(NH4)2TiF5 (Pnma): theory against experiment

### Volume
| source | value | notes |
|---|---|---|
| r2SCAN+U+rVV10 | 8.2 Å³/atom | calculated |
| experiment | 8.31 Å³/atom | 293 K, diffraction |